Computed values

In experiments on FeHoO3 (Pnma), the saturation moment per atom is 0.0082 μB (orthoferrite, in a saturating field, weak ferromagnetic moment of canted antiferromagnet). holmium orthoferrite (FeHoO₃) was studied in r2SCANh (remark: in its own antiferromagnetic order; 4f moments left out), where its net moment equals 0.0 μB per atom.
C15 NbCo2 (Fd-3m) was studied in vdW-DF3-opt2, where its net moment equals 0.0 μB per atom.
Experiment gives MoNa2O4 (Fd-3m) a formation enthalpy of -368 kcal/mol (298 K). Within RPA, cubic MoNa₂O₄ (at the r2SCAN geometry) is found to have an energy of formation of -2.1 eV per atom.
Within HSEsol, weissbergite (S₂SbTl) is found to have an energy of formation of -0.4 eV per atom.
When As2K3S8Sm (C2/c) is measured, the band gap is 2.2 eV (UV/vis/NIR spectroscopy). Within r2SCANh, As₂K₃S₈Sm (C2/c) (structure relaxed with r2SCAN+rVV10) (remark: 4f levels left out) is found to have a theoretical least direct gap of 2.82 eV.
When BN (F-43m) is measured, the C44 is 480 GPa. c-BN was studied in revPBE+D3, where its elastic constant C33 equals 795 GPa, its elastic constant C44 equals 465 GPa and its elastic constant C66 equals 465 GPa.
Within B3LYP, BaV₂O₆·H₂O (P2₁2₁2₁) (remark: it relaxed far from the starting structure) is found to have a volume of 15 Å³ per atom.
Measurements on EuMnO3 (Pnma) find a volume of 11.67 Å³/atom (diffraction). EuMnO3 (Pnma) was studied in HSE06, where its volume equals 12 Å³ per atom.